Computed values

According to r²SCAN, the (011) surface of NaBiCd4O4(BO3)2 in Pnma (remark: may be polar) has a surface energy of 0.87 J/m². According to r²SCAN, MnGe in #198 has a magnetic moment of 0.00 μB per atom. As measured, it has a saturation moment per atom of 0.95 μB (B20, in a saturating field, 5 K, approximate; field-induced technical saturation above about 13 T, helimagnet, magnetization curves). At the r2SCAN+U level, GaFeSr3O6 in #65 shows a bulk modulus of 124 GPa. According to r2SCAN+rVV10, Zn4CdS5 in #156 has a formation energy of -0.91 eV per atom. At the r²SCAN level, SnGe9 in #82 shows a volume of 23.8 Å³ per atom. At the r²SCAN level, the (111) Ta3HfSi2 surface in #65 shows a surface energy of 2.57 J/m². According to r²SCAN, the (001) Pt2PdBa surface in #12 has a work function of 2.04 eV. At the r2SCAN+rVV10 level, SrBa3C6 in #2 shows a bulk modulus of 56 GPa. According to HSE06+D3, Cu3PSe4 in #121 has a calculated least direct gap of 1.40 eV, a calculated band gap with spin-orbit coupling of 1.25 eV, a density of 5.65 g/cm³ and an energy above competing phases of 7 meV/atom. When Cu3PSe4 (Pmn21) is measured, the band gap is 1.35 eV (optical band gap) and the optical gap is 1.4 eV (at room temperature, by diffuse reflectance, on a powder). At the r2SCAN+rVV10 level, Al2Ge5O13 in #15 shows a volume of 9.0 Å³ per atom. At the r2SCAN+rVV10 level, the (001) In2BiO3F3 surface in #18 shows a surface energy of 0.38 J/m². According to r²SCAN, AlSc2Cu7Ba4O6 in #44 has a density of 5.97 g/cm³, a cohesive energy of 5.02 eV/atom and a states at Fermi level of 0.207 per eV per atom. At the r2SCAN+rVV10 level, the (0001) Rb2Cl surface in #164 shows a work function of 2.77 eV. At the r²SCAN level, Ac2PoO2 in I4/mmm shows a density of 9.05 g/cm³, an energy above competing phases of -251 meV/atom and a cohesive energy of 6.17 eV/atom. At the r²SCAN level, the (010) surface of Sr5NiCu4 in Cmcm (no spin) shows a surface energy of 0.34 J/m². According to QSGW with the vertex, Al2CdSiP4 in #31 has a band gap by QSGW with the vertex of 2.72 eV and a least direct gap by QSGW with the vertex of 2.93 eV.